DFT results

## antifluorite K2Se
PET-OMAD-S (machine-learned potential) results
V/N: 37 Å^3/atom
experimental value: volume 37.69 Å³/atom (diffraction)

## bcc Ba
DFT-PBEsol results
V/N: 58 Å^3/atom
experimental value: volume 62.50 Å³/atom (5 K, diffraction)

## KTaO3 [R-3]
DFT (LDA) results
V/N: 14 Å^3/atom
experimental value: KTaO3 (Pm-3m): volume 12.69 Å³/atom (298 K, diffraction)

## rhombohedral Ga4AlP3As2 [R3m], (10-10) biaxial strain, ε = +1.5%
DFT-PBEsol results
V/N: 22 Å^3/atom

## tetragonal Hf3TiPd2 [P4mm]
TM results
V/N: 18 Å^3/atom

## trigonal GeSiC [P3m1], -3% uniaxial strain parallel to [0001]
DFT-HSE06 results
V/N: 14 Å^3/atom

## hexagonal Hf2Nb2Al3 [P6/mmm]
DFT-r2SCAN results
V/N: 18 Å^3/atom

## cubic Zr3SnO8 [P-43m]
PET-OMat-S+D3(BJ) (machine-learned potential) results
V/N: 11 Å^3/atom

## ZrSnS3Se [P3m1]
rev-vdW-DF2 results
V/N: 24 Å^3/atom

## InAl2As2Sb [P3m1]
PBEsol+D3 results
V/N: 26 Å^3/atom

## Ba2CaWO6 [C2/m], -1% uniaxial strain along [001]
DFT-PBEsol results
V/N: 14 Å^3/atom
experimental value: unstrained Ba2CaWO6 (I4/m): volume 14.76 Å³/atom (diffraction)

## rhombohedral CsAgF2 [R-3m]
PET-MAD-S 1.6+D3(BJ) (machine-learned potential) results
V/N: 29 Å^3/atom